{"formula": "YLaN2", "sg": "P4/mmm, #123", "xc": "B3LYP", "remark": "doubtful: it includes the strain energy of another functional's geometry", "formation energy referenced to the Fm-3m phases of LaN and YN [meV per atom]": 94.40}
{"formula": "(100)-oriented rutile VO2 surface", "sg": "P42/mnm, #136", "case": "13.7 Å thick film", "xc": "r2SCAN", "net magnetic moment μ [μ_B/atom]": 0.3}
{"formula": "(111)-oriented Cs2TeCl6 surface", "sg": "Fm-3m, #225", "case": "17.4 Å thick film", "xc": "LDA", "ionisation energy [eV]": 6.2}
{"formula": "(010)-oriented CuRbBr3 surface", "sg": "Pbcn, #60", "case": "12.2 Å thick film", "xc": "r2SCAN", "remark": "not the ground state; doubtful: it includes the strain energy of another functional's geometry", "surface energy [J m⁻²]": 0.1}
{"formula": "Si2CGe", "sg": "R3m, #160", "case": "vanadium at the Si position (3-fold site), 1 in every 14 substituted", "xc": "revPBE", "average DOS within approximately ±0.4 eV of the Fermi level [states/eV per atom]": 0.262, "spin polarization near the Fermi level [%]": 29.01, "cell spin magnetic moment [Bohr magnetons]": 2.668, "largest single-site spin moment (m_max) [Bohr magnetons]": 2.005}
{"formula": "SnCs2I6", "sg": "Fm-3m, #225", "case": "Ta_Sn center, 1 in every 4 substituted", "xc": "PBEsol", "substitution energy [eV]": -0.7}
{"formula": "Mo4S4Se3Te", "sg": "P3m1, #156", "case": "In_Mo center (site 1 of 4), 1 in every 12 substituted", "xc": "PBE+D3(BJ)", "lattice parameter a [Å]": 3.246, "unit-cell parameter c [Å]": 25.33, "⟨dNN⟩ (dopant site, 6-fold coordination) [Å]": 2.839, "change in average atomic volume [%]": 1.701}
{"formula": "SnMgN2", "sg": "P3m1, #156", "xc": "PBEsol", "remark": "doubtful", "single-crystal elastic constant C44 [GPa]": 48.24, "polycrystalline Poisson's ratio ν (Hill average)": 0.300, "longitudinal sound speed in the polycrystalline material [km/s]": 6.258, "transverse elastic wave velocity in the polycrystal [km/s]": 3.345, "Debye temperature ΘD from the average sound velocity [K]": 461.1}
{"formula": "(100)-oriented TlRbO surface", "sg": "P4/nmm, #129", "case": "10.2 Å thick film", "xc": "PBEsol", "CBM depth below vacuum [eV]": 2.8}
{"formula": "full-Heusler FeCo2Si", "xc": "PBEsol", "average band velocity magnitude at EF [10⁵ m/s]": 2.670, "largest single-site spin moment (m_max) [Bohr magnetons]": 2.667, "experimental value": "ordered moment = 2.6 μB (L2_1 full Heusler, for Fe, 300 K, XMCD at L2)"}
{"formula": "KSn2AsBr2", "sg": "P-6m2", "case": "(11-20) surface, 8.3 Å film", "xc": "PBEsol", "CBM depth below vacuum [eV]": 3.5}
{"formula": "(110)-oriented Ni2Pt surface", "sg": "I4/mmm, #139", "case": "9.3 Å thick film", "xc": "PBEsol", "average DOS within approximately ±0.2 eV of the Fermi level [states/eV per atom]": 1.613, "spin polarization near the Fermi level [%]": -65.39, "largest single-site spin moment (m_max) [Bohr magnetons]": 0.740}
{"formula": "half-Heusler ZrNiSn", "sg": "F-43m", "case": "(110) surface, 6.4 Å film", "xc": "HSE06", "remark": "doubtful: the run may have ended in a false, metastable or unconverged electronic or spin state", "calculated energy gap [eV]": 0.0, "experimental value": "bulk ZrNiSn (half-Heusler, F-43m): band gap = 0.5 eV (single crystal, angle-resolved photoemission spectroscopy)"}
{"formula": "Ga2InPSb2", "sg": "Cm, #8", "xc": "PBEsol", "V/N [A^3/atom]": 27}
{"formula": "HfMg2SiAs4", "sg": "I-4, #82", "xc": "HSE06", "calculated largest energy gap near the Fermi level [eV]": 1.674, "calculated electronic gap between occupied and empty levels [eV]": 1.674}
{"formula": "LiH", "sg": "Fm-3m", "case": "(110) surface, 5.6 Å film", "xc": "HSE06", "calculated energy gap [eV]": 4.2}
{"formula": "(100)-oriented Cu3Ti-type SnCu3 surface", "case": "8.5 Å thick film", "xc": "PBEsol", "WF [eV]": 4.7}
{"formula": "(11-20)-oriented AlIn4N2Sb3 surface", "sg": "R3m, #160", "case": "8.3 Å thick film", "xc": "PBE", "remark": "doubtful: the gap is so narrow that the bands may be crossed or inverted", "calculated energy gap [eV]": 0.1}
{"formula": "CuNi", "sg": "Pm-3m, #221", "xc": "optB88-vdW", "average band velocity magnitude at EF [10⁵ m/s]": 2.104, "largest single-site spin moment (m_max) [Bohr magnetons]": 0.153}
{"formula": "GaAl2N3", "sg": "P3m1", "case": "Sc substituting for Al (site 3 of 4), 1 in 16", "xc": "MACE-MPA-0 (machine-learned potential)", "substitution energy [eV]": 0.1}
{"formula": "CoRh", "case": "thin (001)-oriented layer, ~8 Å thick ({10-11} of the parent hexagonal lattice), outermost Co replaced by Ni", "xc": "PBE", "WF [eV]": 4.8}
{"formula": "VW3", "sg": "Cmmm", "case": "(010) surface, 6.7 Å film", "xc": "r2SCAN", "WF [eV]": 5.0}
{"formula": "Al2Ga3P5", "sg": "Cm, #8", "case": "Ge_P center (site 4 of 5), 1 in every 15 substituted", "xc": "PBE+D3(BJ)", "remark": "doubtful: it includes the strain energy of another functional's geometry", "substitution energy [eV]": 2.3}
{"formula": "MgCa3LiB3N6", "sg": "R-3m, #166", "xc": "PET-OMat-S (machine-learned potential)", "VRH shear modulus G [GPa]": 65.67, "VRH-averaged elastic modulus E [GPa]": 158.5, "maximum zone-centre vibrational frequency of the computational cell [1/cm]": 1747, "polycrystalline Poisson's ratio ν (Hill average)": 0.207, "longitudinal sound speed in the polycrystalline material [km/s]": 8.276, "transverse elastic wave velocity in the polycrystal [km/s]": 5.032}